compound, space group, system, functional, remark, net magnetization [μ_B/atom], measured
ScCo2, Fd-3m, spins ferromagnetic, LDA, -, 0.00, -
trigonal BaTaCoO6, P312, spins up-up-down, optB86b-vdW, -, 0.07, -
Ba3IrO6, C2/m, +2.4% biaxial strain in the (010) plane, HSE06, doubtful: two programs disagree under PBEsol, 0.30, -
trigonal Co4Pd3Ni3, P3m1, -, rVV10, -, 0.98, -
CrFeIr2, P2/m, -, LDA, -, 0.00, -
cubic BaSmPt4, F-43m, -, PBEsol, -, 0.97, -
tetragonal Am2O2BrCl, P4mm, +2% biaxial strain in the (100) plane, PBEsol, -, 2.00, -
tetragonal CoPt2Pd5, I4/mmm, spins ferromagnetic, WC, -, 0.52, -
rhombohedral Cu2Cr3TaS8, R-3m, spins parallel, LDA, -, 0.52, -
high-temperature tetragonal La2NiO4, -, +3.6% shear strain between [100] and [001], r2SCAN, not the ground state, 0.28, -
trigonal Ir5Co7, P3m1, -, HSE06, not the ground state, 1.42, -
monoclinic CrFePt2, C2/m, -, r2SCAN, -, 1.50, -
tetragonal Ta2Ag9Ni, P4/mmm, -, r2SCAN, doubtful, 0.36, -
tetragonal Cu2CoHfSe4, I-42m, -, vdW-DF-cx, -, 0.37, -
hexagonal Dy3Li3Si2Ge, P-62m, -, HSE06, -, 1.67, -
orthorhombic FePd, Pmma, -, PBEsol, -, 1.60, "FePd (alloy, Fm-3m): saturation moment per atom 1.685 μB (magnetic induction)"